DFT results

Crystal, Space group, Case, Method, Remark, Result, lab value
MoOBrCl3, P1, -, r²SCAN+rVV10, -, formation energy -1.3 eV per atom, -
CsRbH2, P4/mmm, "(110) biaxial strain, ε∥ = +2.4%, ε⊥ = 0", DFT-PBEsol, -, lowest q = 0 optical phonon frequency ν_opt (minus sign if imaginary) 19.19 cm⁻¹; average ε∞ 3.628; directionally averaged long-wavelength refractive index 1.905, -
Ti8SiC3, R-3m, +2.4% biaxial strain in the (10-10) plane, DFT-r2SCAN, -, electronic DOS in a window of about ±0.4 eV centered on the Fermi energy 0.678 states/eV per atom; strain energy 10.28 meV/atom; average in-plane stress (tensile positive) 4.594 GPa, -
PbHg4S5, I4/mmm, at the lattice parameters of PbCd4S5, DFT-r2SCAN, -, average nearest-neighbor distance ⟨dNN⟩ 2.710 Å; average Hg-site bond length (6 nearest neighbors) 2.779 Å, -
Sr2Y4Au4ZnAgIn6, Imm2, at the lattice parameters of Ca2Y4Au4ZnAgIn6, r²SCAN+rVV10, -, electronic DOS in a window of about ±0.4 eV centered on the Fermi energy 0.349 states/eV per atom, -
ZrPdSb, Pnma, -, MS-PBEl, -, atomic volume 20 Å³ per atom, volume 19.17 Å³/atom (diffraction)
LaTaN2O, Fmmm, relaxed from Fmmm, DFT-HSE06, -, formation energy -2.1 eV per atom, -
cubic Ba2BiTaO6, -, under 5 GPa, N12-SX, -, calculated direct band gap 3.799 eV, "Ba2BiTaO6 (R-3): band gap 3.2 eV (film, 40 nm, optical absorption)"
Ag2Li2TiS4, C2, -, PBEsol+DMFT, -, calculated band gap Eg 1.6 eV, -
VO, F-43m, -, DFT-HSE06, not the ground state, atomic volume 12 Å³ per atom, VO (Fm-3m): volume 8.74 Å³/atom (diffraction)
TaCo3, R-3m, -, DFT-r2SCAN, -, cell length a 5.109 Å; c 18.59 Å; mass density 12.73 g/cc; average nearest-neighbor distance ⟨dNN⟩ 2.467 Å; minimum Co–neighbor distance d_min 2.408 Å, "a = 5.186, c = 18.87 Å (diffraction); TaCo3 (α, Cu3Au type, Pm-3m): density 12.25 g/cm³ (X-ray density, metastable phase, X-ray diffraction)"
Sc2SbS, Pmmn, -, DFT-PBEsol, without LO-TO splitting, maximum zone-center phonon frequency (no LO-TO splitting) 292 cm⁻¹, -
Rb2MgBr2Cl2, I4/mmm, at the lattice parameters of Cs2MgBr2Cl2, DFT-HSE06, -, calculated direct band gap 5.343 eV, -
Nb5Sn, Cmmm, -, DFT-HSE06, -, calculated band gap Eg 0.0 eV, -
FeNi6Zn, P4/mmm, -, MACE-MPA-0 (machine-learned potential), -, C44 121.3 GPa; Poisson's ratio (Voigt–Reuss–Hill average) 0.298; longitudinal sound velocity vl (polycrystalline) 5.862 km s⁻¹; polycrystalline shear wave velocity 3.143 km s⁻¹; Debye temperature derived from elastic moduli 465.8 K, -
MoNi7, P-6m2, -, MS-B86bl, -, formation energy 0.0 eV per atom, -